Calculated properties

AsCuSiZr (space group P4/nmm, no. 129); r2SCAN meta-GGA; volume 16 Å³/atom
skutterudite RhSb3; r2SCAN+rVV10; magnetic moment 0.0 μB/atom
Li2CdSnS4 (space group Pmn21), (010) surface; r2SCAN meta-GGA; surface energy 0.2 J/m2
SV54 (space group P4/mmm, no. 123), non-spin-polarized; r2SCAN meta-GGA; formation energy 0.0 eV/atom
Nd2S3 (space group Pnma); the Hubbard-I limit (on PBEsol, with multiplets scaled to measurement); f ion's valence in the Hubbard-I limit 3; energy to bring an electron from the filled bands into the f shell, in the Hubbard-I limit 3.6 eV
ZnGaAsS (space group Pmn21); HSE06 hybrid DFT; calculated least direct gap 1.94 eV; calculated band gap with spin-orbit coupling 1.91 eV
Ag7Ga5 (space group C2/m, no. 12); r2SCAN+rVV10; elongation of the equilibrium shape 1.07; flatness of the equilibrium shape 1.11; share of the equilibrium shape on its main form of face 30 %; mean surface energy of the equilibrium shape 0.943 J/m²; formation energy of a 5 nm particle 0.147 eV per atom; sphericity of the equilibrium shape 0.93
HgTeY2 (space group Cmcm, no. 63); HSE06 hybrid DFT; calculated band gap 0.0 eV